Calculated properties

Q: What does RPBE+D3 give for tin dioxide (#20)?
A: The volume is 22.3 A^3/atom.
Measurements on SnO2 (P42/mnm) find a volume of 11.92 Å³/atom (diffraction).